compound & symmetry & method & result & lab value \\
\hline
TiMn2 & Cmcm & r²SCAN & shear elastic modulus 87 GPa; modulus of elasticity in tension 167 GPa & TiMn2 (P63/mmc): Young's modulus = 217 GPa (micro-indentation at room temperature) \\
CrRe2IrPd2 & Ima2 & r²SCAN & net spin moment 0.00 μ_B/atom & - \\
TlRuO4 & P21/c & r²SCAN & formation energy -0.91 eV atom⁻¹ & - \\
Pd2TiTl & Fm-3m & r²SCAN & formation energy -0.36 eV atom⁻¹ & - \\